First-principles data

In4NPAs2 (R3m), -4.5% [0001] uniaxial strain, lateral dimensions fixed by MACE-MPA-0 (machine-learned potential) -> elastic strain energy 20.14 meV atom⁻¹, stress along the uniaxial loading direction (positive for tension) -5.854 GPa
ordered SnS1.25Se0.75 (Cm), Cm-ordered, unlike-pair fraction 46% by r²SCAN (remark: doubtful: it includes the strain energy of another functional's geometry) -> energy per atom referenced to the Cm-ordered phase with 33% unlike pairs -0.052 meV atom⁻¹
ZrTi5N6 (P-3m1) by GGA-PBEsol -> density of states within about 0.4 eV of the Fermi energy 0.410 states/eV per atom
wurtzite gallium nitride (P6_3mc), +1.2% uniaxial deformation along [1-100] by optB88-vdW (remark: without LO-TO splitting) -> highest Γ-point phonon frequency 651 1/cm [lab value: unstrained GaN (P63mc): highest zone-centre phonon = 692 cm⁻¹ (300 K, inelastic x-ray scattering)]
ReMoS2Se2 (R3m) by vdW-DF-cx -> density of states within about 0.2 eV of the Fermi energy 0.494 states/eV per atom
3R-MoSSe (R3m) by r²SCAN -> hole conductivity effective mass (directional harmonic mean) 0.728 m_0
AlVO3 (R-3), (0001) biaxial strain, ε = -4.5% by GGA-PBE -> net magnetization 0.20 μB/atom
Al3Au (Fm-3m) by GGA-PBEsol (remark: doubtful) -> density of states within about 0.2 eV of the Fermi energy 0.333 states/eV per atom
MoTaS3Te (P3m1) by PBE+D3(BJ) -> average volume per atom 19.1 A^3/atom
ordered Ga1.5Al0.5O3 (R3), (0001) biaxial strain, ε = +1% by GFN1-xTB (tight binding) -> average volume per atom 10.5 A^3/atom
Na6Cl5Br (Cmmm), -1.5% biaxial strain in the (010) plane by SevenNet-l3i5 (machine-learned potential) -> average volume per atom 23.3 A^3/atom
Ru6GaSn (P-6m2) by GGA-PBEsol -> average volume per atom 14.2 A^3/atom
AlGa2P3 (P3m1), +2.4% shear deformation between [11-20] and [1-100] by HSE06@PBE -> calculated lowest direct bandgap 2.505 eV
MoTi2N3 (P-3m1) by r²SCAN (remark: doubtful: it includes the strain energy of another functional's geometry) -> ΔEf -1.40 eV atom⁻¹
Ga8TeSe7 (P3m1) by PBEsol+D3 (remark: doubtful: it includes the strain energy of another functional's geometry) -> ΔEf -0.54 eV atom⁻¹
iron selenide, two-dimensional crystal, isotropic in-plane strain of +3% by GGA-PBE (remark: doubtful; without LO-TO splitting) -> highest Γ-point phonon frequency 310 1/cm
MgZn3O4 (P3m1), -1.6% biaxial strain in the (0001) plane by GLLB-SC -> electron band mass 0.30 m_0
MnCoAs (P4/nmm) by AM05 -> calculated energy gap 0.00 eV
ordered Zr0.5Ti0.5Se2 (P-3m1), at the lattice parameters of ZrTiS4 by GGA-PBE -> density of states within about 0.2 eV of the Fermi energy 0.254 states/eV per atom
GeSb2Se4 (R-3m) by PET-OMAD-S (machine-learned potential) (remark: doubtful: it includes the strain energy of another functional's geometry) -> relative total energy (I-4m2 phase taken as zero) 90.07 meV atom⁻¹
GaIn2PAs2 (Cm), (001) biaxial strain, ε = +1% by LDA -> average volume per atom 25.1 A^3/atom
Mn2NiCuSb2 (R3m), -0.8% uniaxial strain along [0001] by GGA-PBE -> density of states within about 0.2 eV of the Fermi energy 0.346 states/eV per atom, degree of spin polarisation around EF 3.85 %, largest local magnetic moment (spin contribution) 3.974 Bohr magnetons
BiCu (R-3m), at the lattice parameters of CuIn by r²SCAN -> density of states within about 0.2 eV of the Fermi energy 0.313 states/eV per atom, average Fermi velocity 13.71 10⁵ m/s
MgAl3 (Cmmm), +3% biaxial strain in the (001) plane, other dimensions held by MACE-MPA-0 (machine-learned potential) -> elastic strain energy 14.45 meV atom⁻¹, half-trace of the in-plane stress tensor (compression negative) 3.883 GPa
TaAg2SbO6 (R-3), +1.8% shear deformation between [1-100] and [0001] by HSE06@PBE -> calculated energy gap 3.39 eV
2H-Si0.5Ge0.5, -3.6% [0001] uniaxial strain, lateral dimensions fixed by Tersoff (force field) -> lowest zone-center optical phonon frequency (negative if imaginary) 118.4 1/cm
WMoS4, sheet by GFN1-xTB (tight binding) -> electron band mass 0.49 m_0
D022 tantalum trialuminide, at the lattice parameters of TaGa3 by GGA-PBEsol -> in-plane ρ0 × λ (⊥ c) 53.08 10⁻¹⁶ Ω m², bulk resistivity × MFP, c direction 36.60 10⁻¹⁶ Ω m²
ZnPbSSe (R3m) by r2SCAN+SOC -> average volume per atom 28.3 A^3/atom
Sr3NAs (Pnma) by GGA-PBEsol -> calculated lowest direct bandgap 0.682 eV
ordered Mg0.5Cd0.5SnO3 (R3) by r²SCAN -> electron band mass 0.26 m_0
TaSbO5 (I4mm), at 2.5 GPa by GGA-PBE (remark: doubtful) -> hole conductivity effective mass (directional harmonic mean) 1.535 m_0